DFT results

According to r2SCAN0, cotunnite-type lead(II) bromide in Pnma has a calculated electronic band gap of 4.99 eV. In the lab, it shows an optical gap of 3.93 eV (8 K, two-photon excitation spectroscopy). According to revPBE, ferroelectric lithium tantalate in R3c has a ΔE_f of -2.56 eV atom⁻¹. As measured, it has a formation enthalpy of -1419.2 kJ/mol (hexagonal, 298 K).